Simulation summary

rhombohedral MnZrF$_{6}$ (manganese hexafluorozirconate) (#148)
functional: PBEsol
volume: 17.2 Å³ per atom

tetragonal LiNbO$_{3}$ (lithium metaniobate) (#99)
functional: HSE06
volume: 12.4 Å³ per atom
lab value: LiNbO3 (R3c): volume = 10.55 Å³/atom (diffraction)

L12 MnNi3 (Pm-3m), -1% uniaxial strain along [110]
functional: optB88-vdW
volume: 11.2 Å³ per atom
lab value: unstrained MnNi3 (Pm-3m): volume = 11.60 Å³/atom (diffraction)

monoclinic TiW$_{2}$CN$_{2}$ (#8)
functional: HSEsol
volume: 9.7 Å³ per atom